Calculated properties

| Formula | Space group | Case | Functional | Remark | Result | measured |
|---|---|---|---|---|---|---|
| Pb2ZrHfO6 | Pmm2 | - | r²SCAN | - | electron effective mass 0.33 m_e | - |
| cubic Fe$_7$Mo | Im-3m | - | MACE-MPA-0 (machine-learned potential) | - | shear modulus (Hill average) 80.90 GPa; Young's modulus (Hill average) 212.8 GPa; elastic constant C11 255.4 GPa; elastic constant C12 159.7 GPa; elastic constant C44 115.1 GPa; Poisson's ratio (Hill average) 0.315 | - |
| orthorhombic ordered Hf$_{0.5}$Ti$_{0.5}$O$_2$ | Pmmn | - | r²SCAN | - | formation energy -3.4 eV/atom | HfTiO4 (orthorhombic alpha-PbO2 type, disordered, Pbcn): formation enthalpy = -2034 kJ/mol, or -3.513 eV/atom (powder, 298 K, oxide-melt solution calorimetry with tabulated oxide enthalpies) |
| monoclinic ordered Ga$_{0.25}$Al$_{0.75}$N | Pm | Pm order with 33% unlike pairs | GGA-PBEsol | - | lattice constant a 5.419 Å; lattice constant b 3.130 Å; lattice constant c 10.08 Å; density 4.014 g/cm³; mean distance to the nearest neighbour 1.897 Å; β of the conventional cell 90.00 ° | - |
| rhombohedral silver chromium disulfide | R3m | spins alternating (10-10) planes | GGA-PBE | doubtful: it includes the strain energy of another functional's geometry | energy relative to the ferromagnetic start 25.39 meV per Cr atom | - |
| hexagonal ordered Ta$_{0.5}$Nb$_{0.5}$N | P-6m2 | - | r2SCAN+D3(BJ)-ATM | - | elastic Debye temperature 660.1 K | - |
| CdAl2O4 | I-4 | at 4 GPa | r²SCAN | - | calculated smallest direct gap 3.861 eV | - |
| trigonal ordered Si$_{0.5}$Ge$_{0.5}$ | P3m1 | - | HSE | - | calculated band gap 1.0 eV | Si0.5Ge0.5 (alloy, amorphous): optical gap = 1.43 eV (film, hydrogenated a-Si,Ge:H, about 50 at.% Ge, magnetron sputtered, Tauc plot) |
| orthorhombic ordered Cd$_{0.75}$Mg$_{0.25}$S | Cmmm | on the lattice of Cd3MgSe4 | GGA-PBEsol | - | mean distance to the nearest neighbour 2.715 Å; mean distance from the S site to its 6 nearest neighbours 2.801 Å | - |
| hexagonal ordered Ta$_{0.5}$Nb$_{0.5}$P | P-6m2 | +2.25% biaxial strain in the (0001) plane | GGA-PBEsol | - | lattice constant a 3.363 Å; lattice constant c 6.534 Å; density 8.715 g/cm³; mean distance to the nearest neighbour 2.536 Å; shortest distance from Nb to its first shell of neighbours 2.536 Å; longest distance from Nb to its first shell of neighbours 2.536 Å | - |
| monoclinic ordered Hf$_{0.5}$Zr$_{0.5}$O$_2$ | P2$_1$/m | - | GGA-PBEsol | doubtful | hole mass (harmonic mean over directions) 1.820 m_e | - |
| cubic BZO | - | +2.4% biaxial strain in the (110) plane | GGA-PBE | - | energy relative to the unstrained cell 14.65 meV/atom; mean in-plane stress, positive in tension 6.469 GPa | - |
| ScInSe$_2$Te | - | atomically thin sheet | PET-OMAD-S (machine-learned potential) | - | lowest optical phonon at the zone centre (negative if imaginary) 19.92 cm⁻¹ | - |
| orthorhombic Ba$_3$Ti$_2$PbO$_9$ | Amm2 | at 8 GPa | GGA-PBE | - | electron effective mass 0.49 m_e | - |
| tetragonal ordered Ga$_{0.5}$Al$_{0.5}$P | P-4m2 | +0.5% biaxial strain in the (001) plane | SevenNet-l3i5 (machine-learned potential) | - | volume 21 Å³/atom | - |
| rhombohedral ordered Sn$_{0.25}$Ge$_{0.625}$Si$_{0.125}$ | R3m | -3% biaxial strain in the (0001) plane | SCAN | - | density of states within about 0.2 eV of the Fermi level 0.212 states/eV per atom | - |